DFT results

crystal  symmetry  system  method  remark  work function [eV]  experimental value
Al<sub>2</sub>CuIr  Cmme  (110)-oriented surface, thickness t = 8.7 Å  r²SCAN  -  4.79  -
Al<sub>4</sub>Ni<sub>3</sub>  C2/m  (001)-oriented surface, thickness t = 9.1 Å  AM05  -  4.20  -
Nb2S5  Pmmn  (010) surface, 15.1 Å film  PBE  -  5.35  -
ε-Cu<sub>3</sub>Sn  Pmmn  (100)-oriented surface, thickness t = 8.4 Å  PBE+D3  -  4.60  -
LiAg2  P-3m1  (0001) surface, 13.7 Å film  PBEsol  -  3.99  -
ZrS2  -  As substituting for S in a sheet, under +1% of biaxial strain in its plane, 12.5% As  PBE  -  6.15  -
hcp Ni  P6<sub>3</sub>/mmc  (10-10)-oriented surface, thickness t = 4.2 Å  r2SCAN+rVV10  -  4.95  Ni (phase not stated): work function 5.15 eV (thermionic)
CCaO  -  (100)-oriented film, t ≈ 9 Å, outermost C atoms replaced with Ge  PBE  -  3.99  -
CHfTi  R3m  (11-20)-oriented surface, thickness t = 7.9 Å  LDA  -  2.94  -
B2 AlNi  -  (110)-oriented surface, thickness t = 8.1 Å  PBEsol  -  4.84  work function 4.81 eV (CsCl structure (B2), (110) face, photoemission low-energy cutoff)
NiSi<sub>3</sub>TiZr  Amm2  (010)-oriented surface, thickness t = 7.4 Å  r²SCAN  -  4.37  -
FeNbO<sub>4</sub>  Cmmm  (100)-oriented surface, thickness t = 13.0 Å  PBEsol  not the ground state  5.90  -
Au<sub>3</sub>Cu  -  (111)-oriented film, t ≈ 9 Å, outermost Au atoms replaced with Mg  PBEsol  -  4.16  -
ordered Ta<sub>0.75</sub>Nb<sub>0.25</sub>S<sub>2</sub>  -  freestanding sheet  PBEsol  -  6.02  -
AlCuTe<sub>2</sub>  R-3m  (11-20)-oriented surface, thickness t = 5.9 Å  PBEsol  -  4.51  -
CoNiSi<sub>4</sub>  P4/nmm  (100)-oriented surface, thickness t = 5.6 Å  LDA  -  5.08  -